Crystal	Space group	System	measured	Theory	Remark	Highest Γ-point phonon frequency [1/cm]
Hg3SSe2	P3m1, no. 156	-	-	DFT (PBEsol)	without LO-TO splitting	265
MoCo2	Cmcm	-	-	DFT (PBEsol)	without LO-TO splitting	294
MoN	P6_3/mmc, no. 194	+1.2% (11-20) biaxial strain	-	hybrid DFT (HSE06)	without LO-TO splitting	620
AlP	P4_2/mnm, no. 136	-1.5% (100) biaxial strain	-	DFT (r2SCAN)	without LO-TO splitting	475
NiSi2	Fm-3m	-	-	DFT-LDA	without LO-TO splitting	336
BiAuTe2	R-3m, no. 166	using the InBiTe2 cell parameters	-	HSE12	without LO-TO splitting	91
Ti2LiC	R3m, no. 160	-	-	PET-OMat-S (machine-learned potential)	without LO-TO splitting	646
YGaK2O4	P2/m, no. 10	using the K2GaInO4 cell parameters	-	DFT (r2SCAN)	without LO-TO splitting	588
C2HgN2S2	P2_1/c, no. 14	-	C2HgN2S2 (C2/m): highest zone-centre phonon 2112 cm⁻¹ (Raman spectroscopy)	PET-MAD-S 1.6+D3(BJ) (machine-learned potential)	without LO-TO splitting	2121
ordered In0.4Al0.6Sb	I-4m2, no. 119	1 GPa	-	MACE-MPA-0+D3(BJ) (machine-learned potential)	without LO-TO splitting	307
Hf2ZrCuN	P4/mmm	-	-	PET-OMat-S (machine-learned potential)	without LO-TO splitting	606
Sn2NiLaGe	I4mm, no. 107	-	-	MACE-MPA-0 (machine-learned potential)	without LO-TO splitting	243